With HISS, we obtain for Hg2Zn3STe4 (space group R3m) a calculated VBM–CBM gap of 0.8 eV. With DFT (LDA), we obtain for orthorhombic Ga₂Te₅ (space group Cmc2₁) (remark: doubtful: it includes the strain energy of another functional's geometry) a formation energy from the elements of -0.2 eV atom⁻¹. Calculations on orthorhombic GaZn₂AlSr (space group Imm2) with DFT (r2SCAN) yield a formation energy from the elements of -0.4 eV atom⁻¹. With hybrid DFT (HSE06), we obtain for tetragonal ordered YHg₀.₇₅Zn₀.₂₅ (space group P4/mmm) (under 8 GPa pressure) a lowest ω_opt(Γ) (< 0 if imaginary) of 51.30 1/cm. Calculations on tetragonal Al₂Ga₂InAs₅ (space group I4̄m2) (-1.5% [110] uniaxial strain) with GFN1-xTB (tight binding) (remark: without LO-TO splitting) yield a top zone-centre optical mode of 344 1/cm. Calculations on orthorhombic ordered InAs₀.₅Sb₀.₅ (space group Pmm2) with hybrid DFT (HSE06) yield a calculated VBM–CBM gap of 0.0 eV. In experiments on InAs0.5Sb0.5 (alloy, zinc blende, F-43m), the band gap is 0.11 eV (film, 5 K, magneto-infrared transmission). Calculations on hexagonal Al₂Pt₃La (space group P6/mmm) with DFT (r2SCAN) yield an a-axis lattice constant of 5.631 angstrom, a c-axis length of 3.963 angstrom, a calculated density of 11.87 g/cm3, an average nearest-neighbor distance of 2.678 angstrom, a shortest Al nearest-neighbour distance of 2.563 angstrom and a maximum distance from Al to its first-shell neighbors of 2.563 angstrom. With DFT (r2SCAN), we obtain for Ag4Cd2InGa (space group Cmmm) an average volume per atom of 19 Å3/atom. With DFT-PBEsol, we obtain for tetragonal TiGe₃ (space group I4/mmm) (lattice parameters set to TiGa₃ values) an average nearest-neighbor distance of 2.649 angstrom and an average of the 12 shortest interatomic distances from the Ge site of 2.794 angstrom. Calculations on cubic PdFe₇ (space group Im3̄m) with v2-sregTM yield a magnetic moment per atom of 2.4 μB per atom. Calculations on Ga2Al2BP5 (space group R3m) (on the lattice of Ga2Al2BAs5) with DFT (LDA) yield a calculated direct band gap of 0.650 eV. With AM05, we obtain for tetragonal Mg₄KAs₃ (space group P4/mmm) a bulk modulus B0 of 27 GPa. Calculations on ZrSnC2 (space group P3m1) with DFT (LDA) (remark: doubtful: it includes the strain energy of another functional's geometry) yield a formation energy from the elements of 0.3 eV atom⁻¹. With hybrid DFT (HSE06), we obtain for MgZn2In2O6 (space group R3m) (+1% biaxial strain in the (11-20) plane) a calculated direct band gap of 2.639 eV. With DFT (r2SCAN), we obtain for tetragonal V₃NbNi₄ (space group I4/mmm) an average volume per atom of 12 Å3/atom. Calculations on tetragonal ordered ZnS₀.₅Se₀.₅ (space group P4̄m2) (+2.4% (001) biaxial strain) with DFT (r2SCAN) yield an average volume per atom of 21 Å3/atom. Calculations on Sc6Zn2HgAl3 (space group Cmmm) with PET-OMAD-S (machine-learned potential) yield an aggregate shear-wave velocity VS of 2.821 km s⁻¹ and a θD from elastic constants of 350.9 K. Calculations on orthorhombic AuRbSeS (space group Pmc2₁) with DFT (r2SCAN) yield a calculated density of 5.753 g/cm3, an average nearest-neighbor distance of 2.678 angstrom, an a-axis lattice constant of 3.630 angstrom, a unit-cell parameter b of 7.927 angstrom, a c-axis length of 7.893 angstrom and an average nearest-neighbor distance around S (CN = 2) of 2.389 angstrom. Calculations on tetragonal CrVMoTaC₂ (space group P4mm) (+1% [110] uniaxial strain) with hybrid DFT (HSE06) (remark: without LO-TO splitting) yield a top zone-centre optical mode of 732 1/cm. Calculations on rhombohedral CaSrNI (space group R3m) with DFT-PBEsol yield a formation energy from the elements of -1.3 eV atom⁻¹. With optPBE-vdW, we obtain for tetragonal ordered Cs₁.₅Rb₀.₅S (space group P4̄m2) (remark: without LO-TO splitting) a top zone-centre optical mode of 172 1/cm. With DFT-PBEsol, we obtain for monoclinic Bi₂Si₂O₇ (space group C2/m) (under 6 GPa pressure) (remark: without LO-TO splitting) a top zone-centre optical mode of 1016 1/cm. With PET-OMAD-S (machine-learned potential), we obtain for tetragonal Nb₂Si (space group I4/mcm) (remark: without LO-TO splitting) a top zone-centre optical mode of 361 1/cm. With DFT-PBEsol, we obtain for tetragonal VNa₃O₈ (space group I4̄2m) (remark: doubtful) a direction-averaged optical dielectric constant of 3.203 and a polarization-averaged long-wavelength refractive index of 1.790.